Computed values

Mo1 Pd3 (I4/mmm) by EAM (force field) → average volume per atom 15.6 Å^3/atom
rutile TaO2 (P42/mnm) by PET-OMat-S (machine-learned potential) → average volume per atom 11.9 Å^3/atom [expt.: TaO2 (I41/a): volume 11.31 Å³/atom (diffraction)]